DFT results

compound; space group; case; theory; remark; result; measured
H8 Hf3 Zr1; I4/mmm; -; PET-OMAD-S (machine-learned potential); -; V/N 8.6 Å³/atom; -
α-quartz SiO2; P3221; +2.25% shear strain between [1-100] and [0001]; DFT (PBEsol); -; lowest optical phonon frequency at Γ (imaginary shown as negative) 117.7 cm^-1; -
Co2 Si2 W1; Fmmm; -; DFT (LDA); -; DOS near E_F (about ±0.4 eV) 0.718 states/eV per atom; -
YRhAuAg; Pmmm; -; hybrid DFT (HSE06); -; ΔE_f -0.64 eV atom⁻¹; -
Ca1 Ir1 O6 Pt1; P312; -; PET-OMat-S (machine-learned potential); -; V/N 13.4 Å³/atom; -
Ba1 Mg1 Pd2 Zn2; P-3m1; under biaxial strain of +1% in the (11-20) plane; GAM; -; lowest optical phonon frequency at Γ (imaginary shown as negative) 33.96 cm^-1; -
In2 Pd1 Pt1; Fm-3m; -; HSE12s; without LO-TO splitting; highest optical phonon frequency at Γ 147 cm^-1; -
Al3 Ru2; I4/mmm; -; DFT (PBEsol); -; ρλ along the c-axis 30.20 10⁻¹⁶ Ω m²; -
As1 Ga3 P2; Pmm2; -; DFT (r2SCAN); without LO-TO splitting; highest optical phonon frequency at Γ 381 cm^-1; -
Al3 Au5; Cmmm; -; vdW-DF-cx; -; V/N 16.5 Å³/atom; -
Mg2AuGaSe4; I-42m; at 4 GPa; MN15; -; calculated min. direct gap 3.542 eV; -
2H delafossite copper(I) aluminate; -; under biaxial strain of -0.8% in the (10-10) plane; HSEsol; -; V/N 9.6 Å³/atom; unstrained CuAlO2 (P63/mmc): volume 9.99 Å³/atom (diffraction)
Ga1 La3; I4/mmm; -; AM05; -; ΔE_f -0.27 eV atom⁻¹; -
Br1 H1 K2 S1; P2_1/m; -; DFT (PBEsol); -; calculated min. direct gap 3.395 eV; -
Ba2ZrGeO6; Fm-3m; -; vdW-DF-cx; -; V/N 13.3 Å³/atom; -
Au1 In1 Sb2; P4/mmm; -; DFT (PBEsol); without LO-TO splitting; highest optical phonon frequency at Γ 118 cm^-1; -
CaInLaGa; F-43m; -; DFT (r2SCAN); -; "density 5.416 g/cm^3; nearest-neighbor distance averaged over all atoms 3.308 Å; cell length a 7.639 Å; average In-site bond length (8 nearest neighbors) 3.308 Å"; -
Ba1 Li2 S4 Si1; I-42m; -; DFT (r2SCAN); -; electron band mass 0.44 mₑ; -
Al1 Br2 Cl1; P1; -; rVV10; doubtful: it relaxed to a cell whose proportions differ from the given one's by over 8%; ΔE_f -1.48 eV atom⁻¹; -
Al1 Ga2 Sr2; Immm; -; hybrid DFT (HSE06); -; elastic Debye temperature θ_D 231.5 K; -
Ge1 Hg2 P4 Pb1; I-4; -; DFT (r2SCAN); without LO-TO splitting; highest optical phonon frequency at Γ 348 cm^-1; -
Al3 Cu3 Pt2; P-62m; -; revTPSS; -; V/N 13.8 Å³/atom; -
Al4 Ga1 N3 O3; Pmm2; -; r²SCAN50; -; E_mix (ref. Al5N3O3 and Ga5N3O3, both Pmm2) -41.69 meV/atom; -
Cu2 Mn1 Ni1; I4/mmm; -; DFT (r2SCAN); -; ΔE_f -0.09 eV atom⁻¹; -
S5 Se1 Zr3; Cm; -; r²SCAN+D3(BJ); -; lowest optical phonon frequency at Γ (imaginary shown as negative) 61.48 cm^-1; -
Se3 Sr4 Te1; P4/mmm; -; evGW0@PBEsol; -; calculated energy gap 3.37 eV; -
C4 Hf1 Nb3; Cmmm; -; r²SCAN+D3(BJ); -; DOS near E_F (about ±0.2 eV) 0.336 states/eV per atom; -
Bi1 La6 Se12; R-3; -; optB88-vdW; -; DOS near E_F (about ±0.4 eV) 0.394 states/eV per atom; -
CaNi3ZnAl; P2/m; -1.5% uniaxial strain along [100], other dimensions held; DFT (PBEsol); -; calculated energy gap 0.00 eV; -
Cs1 La1 O2; R-3m; -; PET-MAD-S 1.6 (machine-learned potential); without LO-TO splitting; highest optical phonon frequency at Γ 457 cm^-1; -
As2 Be1 Ge2 Mg1 P2; C2; -; DFT (PBEsol); -; "mean P–neighbor distance (4 nearest neighbors) 2.347 Å; mean As–neighbor distance (4 nearest neighbors) 2.421 Å"; -
RbAuSeS2; C2/c; -; MACE-MPA-0 (machine-learned potential); "doubtful: it relaxed to a cell whose proportions differ from the given one's by over 8%; without LO-TO splitting"; highest optical phonon frequency at Γ 355 cm^-1; -